CuFeSe2 (copper iron diselenide) (P-42m, #111) / MS2 / spin moment of Fe: 3.06 μB
ureyite (NaCrSi2O6) / vdW-DF2 / spin moment of Cr: 2.38 μB; vs lab value: ordered moment = 2.3 μB (for Cr)
A15 Cr3Ga (Pm-3n, #223) / r2SCAN+D3 / spin moment of Cr: 2.89 μB
spinel LiTi2O4 (Fd-3m, #227) / r2SCAN0 / theoretical least direct gap: 2.49 eV